HSE06 run on lithium dititanate (space group Ccc2) finished: theoretical least direct gap = 5.67 eV
r²SCAN run on MgCuAs (space group P4/nmm) finished: theoretical least direct gap = 0.12 eV
LDA run on K2CdI2F2 (space group I4/mmm) finished: theoretical least direct gap = 2.52 eV
HSE06 run on AlPO4 (space group Cmmm) finished: theoretical least direct gap = 5.45 eV, density = 4.22 g/cm³, energy above competing phases = 355 meV/atom [observed: AlPO4 (trigonal, P3121): density 2.56 g/cm³ (single crystal, 298 K)]
HSE06 run on barium tellurite (space group R3c) finished: theoretical least direct gap = 4.58 eV, density = 5.76 g/cm³ [observed: BaTeO3 (P21/m): smallest direct gap 3.8 eV (powder, diffuse reflectance)]
HSE06 run on defect chalcopyrite mercury thiogallate finished: theoretical least direct gap = 2.65 eV, density = 4.81 g/cm³, energy above competing phases = -36 meV/atom [observed: smallest direct gap 2.84 eV (thiogallate, 300 K, optical), density 5 g/cm³ (defect chalcopyrite)]
r2SCAN+rVV10 run on AgHg2AsBr2 (space group I-42d) finished: theoretical least direct gap = 0.66 eV
HSE06 run on NaBO2 (space group R-3c) finished: theoretical least direct gap = 6.04 eV